Simulation summary

ScCu₂PS₂ (space group I4/mmm, #139) | PBEsol | formation enthalpy: -0.54 eV/atom
ordered WS₀.₅Se₁.₅, two-dimensional structure | PBE | formation enthalpy: -0.63 eV/atom
Sc2InN3 (space group P-3m1) | LDA (remark: doubtful: it includes the strain energy of another functional's geometry) | formation enthalpy: -1.77 eV/atom
Ga₃TeSe₂ (space group Cm, #8) | MACE-MPA-0+D3(BJ) (machine-learned potential) | formation enthalpy: -0.50 eV/atom
In₃GaSb₂Bi₂ (space group Cm, #8) | PBEsol | formation enthalpy: 0.00 eV/atom
NbCoAl₂ (space group I4̄m2, #119) | r²SCAN | formation enthalpy: -0.18 eV/atom
HgZn₂PAs (space group P4mm, #99) | PET-OMat-S (machine-learned potential) (remark: doubtful: it includes the strain energy of another functional's geometry) | formation enthalpy: 0.10 eV/atom
TaWN₂ (space group P3̄m1, #164) | LDA (remark: doubtful: it includes the strain energy of another functional's geometry) | formation enthalpy: -0.98 eV/atom
BaPbSn₂Se₆ (space group P4/mmm, #123) | SevenNet-l3i5 (machine-learned potential) | formation enthalpy: -0.51 eV/atom
Cs2Sn2Cl3Br3 (space group Pmmm) | r²SCAN (remark: doubtful: it includes the strain energy of another functional's geometry) | formation enthalpy: -1.54 eV/atom
PtNiTe₂ (space group R3m, #160) | LDA | formation enthalpy: -0.25 eV/atom
niobium indium carbide MAX phase (space group P6₃/mmc, #194) | PBEsol | formation enthalpy: -0.54 eV/atom
hexagonal La2O3 (space group P-3m1) | PBEsol | formation enthalpy: -3.49 eV/atom; vs measured: formation enthalpy -1792 kJ/mol (powder, 298.15 K, assessed combustion and solution calorimetry)
cupric oxide (CuO) (space group P4₂/mmc, #131) | PBEsol+D3 | formation enthalpy: -0.54 eV/atom; vs measured: CuO (tenorite, C2/c): formation enthalpy -157.3 kJ/mol (298 K)
MgZn₃HfO₆ (space group R3m, #160) | LAK (remark: doubtful: it includes the strain energy of another functional's geometry) | formation enthalpy: -2.52 eV/atom
Ti₂CoCu (space group P4/mmm, #123) | PBEsol | formation enthalpy: -0.23 eV/atom
AuAg (space group Pm3̄m, #221) | PET-OMAD-S (machine-learned potential) | formation enthalpy: 0.00 eV/atom; vs measured: Ag0.5Au0.5 (alloy, Fm-3m): formation enthalpy -0.95 kcal/mol (solid solution)
Na3CrF6 (space group P21/c) | PBE+U | formation enthalpy: -3.08 eV/atom
Fe2RhCo (space group Cmmm) | PBE (remark: doubtful: it includes the strain energy of another functional's geometry) | formation enthalpy: -0.06 eV/atom
TaRuCoAl (space group P4mm) | PBEsol | formation enthalpy: -0.50 eV/atom
KPtIn (space group F4̄3m, #216) | PW91 (remark: doubtful: it includes the strain energy of another functional's geometry) | formation enthalpy: -0.05 eV/atom
MnZnTe₂ (space group P6̄m2, #187) | LDA (remark: doubtful: it includes the strain energy of another functional's geometry) | formation enthalpy: 0.17 eV/atom
zinc metastannate (ZnSnO₃) (space group R3c, #161) | r²SCAN (remark: doubtful: it includes the strain energy of another functional's geometry) | formation enthalpy: -1.80 eV/atom
lutetium niobate (LuNbO₄) (space group P2₁, #4) | PBE (remark: doubtful: it includes the strain energy of another functional's geometry) | formation enthalpy: -3.06 eV/atom